Simulation summary

| Compound | Symmetry | Case | Theory | Remark | Result | measured |
|---|---|---|---|---|---|---|
| AuBi3 | Pm-3m, no. 221 | - | DFT-r2SCAN | doubtful | density of states within about 0.2 eV of the Fermi level 0.540 states/eV per atom; mean Fermi velocity 5.710 10⁵ m/s; energy relative to the Fm-3m structure 6.10 meV/atom | - |
| CdZn5O6 | Cm, no. 8 | (010)-plane biaxial strain: -4.5%, cell clamped out of plane | DFT-PBE | doubtful | energy relative to the unstrained cell 49.07 meV/atom | - |
| Ni2SeS | P-6m2, no. 187 | - | RPBE | - | volume 14.9 Å³ per atom | - |
| In2Te3 | - | sheet, +2.25% biaxial strain in its plane | DFT (LDA) | - | work function 5.64 eV | - |
| Bi2Te2S | R3m, no. 160 | - | MACE-MPA-0+D3(BJ) (machine-learned potential) | - | lowest optical phonon at the zone centre (negative if imaginary) 44.09 cm⁻¹ | - |
| Ta2PtNiSi2 | P21/m | - | MACE-MPA-0 (machine-learned potential) | without LO-TO splitting | top optical phonon 395 cm⁻¹ | - |
| PdAu2In3 | R3m, no. 160 | (0001) plane strained biaxially by +0.5% | DFT-PBE | - | density of states within about 0.2 eV of the Fermi level 0.410 states/eV per atom; mean in-plane stress, positive in tension 0.449 GPa | - |
| CsNaCrF6 | Imma, no. 74 | - | PBE+U | - | lattice constant a 7.522 Å; lattice constant b 7.901 Å; lattice constant c 10.47 Å | - |
| WTeMoO9 | P3m1, no. 156 | - | DFT-PBE | - | lattice constant a 5.402 Å; lattice constant c 6.612 Å; density 5.481 g/cm³; mean distance to the nearest neighbour 1.906 Å | - |
| TiNiSi4 | R-3m | -0.5% uniaxial strain along [11-20] | DFT (LDA) | - | calculated band gap 0.00 eV | - |
| WMoO6 | - | 2D form | DFT-PBE | doubtful | electron affinity 6.74 eV | - |
| MgZn2O3 | P3m1, no. 156 | - | HSE06@PBE | - | calculated smallest direct gap 3.154 eV | MgZn2O3 (alloy, P63mc): band gap = 3.99 eV (film, optical transmission) |
| Mn3Ag4ZnO8 | C2/m, no. 12 | - | PBE+U | - | largest spin moment on one atom 3.920 μB | - |
| FeCoNi | Amm2, no. 38 | (001)-plane biaxial strain: +3%, cell clamped out of plane | DFT-PBEsol | - | density of states within about 0.2 eV of the Fermi level 0.942 states/eV per atom; spin polarisation near the Fermi level -65.68 %; largest spin moment on one atom 2.529 μB; mean in-plane stress, positive in tension 12.19 GPa | - |
| VMoN2 | P-3m1, no. 164 | - | DFT-PBE | - | density of states within about 0.2 eV of the Fermi level 0.490 states/eV per atom; mean Fermi velocity 4.782 10⁵ m/s | - |
| FeCl2 | P42/mnm, no. 136 | (001) plane strained biaxially by -2.4% | DFT-PBEsol | not the ground state | density of states within about 0.2 eV of the Fermi level 1.250 states/eV per atom; spin polarisation near the Fermi level -100 %; largest spin moment on one atom 3.425 μB | unstrained FeCl2 (CdCl2 type, R-3m): ordered moment = 4.5 μB (for Fe, extrapolated to 0 K) |
| Ni8SiGe7 | Pm, no. 6 | (001) plane strained biaxially by +2.4% | DFT-PBEsol | - | energy relative to the unstrained cell 10.65 meV/atom; mean in-plane stress, positive in tension 5.159 GPa | - |
| BiCo6InN2 | P4/mmm, no. 123 | - | PET-OMat-S (machine-learned potential) | - | shear modulus (Hill average) 63.90 GPa; Young's modulus (Hill average) 169.8 GPa; elastic constant C11 252.1 GPa; elastic constant C12 117.6 GPa; elastic constant C13 124.5 GPa; elastic constant C33 252.2 GPa | - |
| GaBNP | P3m1, no. 156 | - | PET-MAD-S 1.6+D3(BJ) (machine-learned potential) | - | shear modulus (Hill average) 113.2 GPa; Young's modulus (Hill average) 276.1 GPa; elastic constant C11 347.2 GPa; elastic constant C12 77.46 GPa; elastic constant C13 49.83 GPa; elastic constant C33 431.3 GPa | - |
| AlB2-type TiB2 | - | sheared by +2.25% between the [0001] and [1-100] axes | AM05 | - | density of states within about 0.2 eV of the Fermi level 0.129 states/eV per atom | - |
| wurtzite InAs | P63mc | -1% biaxial strain in the (0001) plane | DFT-HSE06 | - | calculated smallest direct gap 0.530 eV | InAs (wurtzite, P63mc): band gap = 0.48 eV (nanostructure, 10 K, polarized photocurrent spectroscopy) |
| In3GaSe4 | Pm, no. 6 | uniaxially strained by -3.6% along [100], zero transverse strain | PBE+D3(BJ) | - | mean electron mass 0.09 electron masses | - |
| TaNbO5 | P21/m, no. 11 | - | DFT-PBE | doubtful: it includes the strain energy of another functional's geometry | energy of formation -2.76 eV per atom | - |
| Hf3ZrO8 | P1, no. 1 | (001) plane strained biaxially by +0.75% | DFT-r2SCAN | - | calculated smallest direct gap 4.853 eV | - |
| Hg2SSe | P3m1, no. 156 | (0001) plane strained biaxially by +3% | DFT-PBEsol | - | energy relative to the unstrained cell 13.03 meV/atom; mean in-plane stress, positive in tension 2.540 GPa | - |
| GeSe | - | 2D form, biaxial strain ε_∥ = -1.5% | AM05 | - | ionization potential 4.25 eV | - |
| Si3Ge3N8 | Pm | -2.25% biaxial strain in the (001) plane, other dimensions held | DFT-PBEsol | - | mean electron mass 0.40 electron masses | - |
| hexagonal MoP | - | (10-10) plane strained biaxially by -2% | DFT-r2SCAN | without LO-TO splitting | top optical phonon 429 cm⁻¹ | unstrained MoP (P-6m2): highest zone-centre phonon = 409 cm⁻¹ (single crystal, Raman at room temperature) |
| NbSnS2Se2 | - | 2D form, lattice fixed to that of VSnS2Se2 | rSCAN | - | density of states within about 0.2 eV of the Fermi level 0.365 states/eV per atom | - |
| ScGe2SbTe5 | P3m1, no. 156 | (0001) plane strained biaxially by -2.4% | B3LYP | doubtful: it includes the strain energy of another functional's geometry | energy relative to the unstrained cell 17.00 meV/atom | - |
| BaSrF2Cl2 | R-3m | - | PET-MAD-S 1.6 (machine-learned potential) | - | elastic constant C44 11.59 GPa | - |
| CdHgSSe | Pmm2, no. 25 | (001) plane strained biaxially by +1.2% | vdW-DF-cx | - | volume 26.8 Å³ per atom | - |